How well do first-principles methods describe BaTm2Se4 (Pnma)?

Volume. Calculations give 28.17 Å³/atom with r2SCAN and 27.72 Å³/atom with r2SCAN+rVV10. Experiment gives 27.75 Å³/atom (110 K, diffraction).